Calculated properties

BiSb₃Se₂Te₄(010) slab in Cm, 8.4 Å slab / DFT (PBEsol) / ionization potential: 4.88 eV
alpha-aluminum trifluoride in R3̄c, neutral Fᵢ, periodic cell with 32 atoms / PBEsol+D3(BJ) / net spin moment of the cell: 1 μB / largest spin moment on one atom: 0.768 μB
potassium tetraselenoantimonate in R3c / PET-OMat-S (machine-learned potential) / volume: 34.1 Å³/atom [observed: volume = 31.74 Å³/atom (diffraction)]
AgCuSnSe₃ in Cm / PET-MAD-S 1.6 (machine-learned potential) / formation energy: -0.31 eV/atom
FeCoPd₂ in Pmmm, Ga_Fe, on 1 of 8 sublattice sites / r2SCAN meta-GGA (remark: doubtful: it includes the strain energy of another functional's geometry) / substitution energy: -1.04 eV
PtNiGeSi(100) slab in P2₁, 9.7 Å slab / DFT (PBE) / surface energy: 0.61 J/m2
MnNiAl(112̄0) slab in P6₃/mmc, 4.1 Å slab / DFT (PBE) / work function: 4.64 eV
MgSn3O4 in Pmm2, sheet, 2 layers / r²SCAN+D3(BJ) / computed band gap: 1.31 eV
Zn₆S₂Se₃Te in P3m1 / HSE06@PBE / computed widest gap near the Fermi level: 1.205 eV / computed gap between filled and empty levels: 1.205 eV
tetragonal strontium magnesium tungstate / DFT-LDA / computed smallest direct gap: 3.094 eV [observed: optical gap = 3.6 eV (at room temperature, from the onset of optical absorption)]
B20 nickel monosilicide, Fe_Ni, on 1 of 16 sublattice sites / DFT (PBEsol) (remark: doubtful: the average over energy may be far from the value at the Fermi level itself, and can even change the other way) / density of states within about 0.4 eV of the Fermi level: 0.342 states/eV per atom
In₂AlSb₃(100) slab in I4̄m2, 9.1 Å slab / LAK (remark: doubtful: it includes the strain energy of another functional's geometry) / surface energy: 0.49 J/m2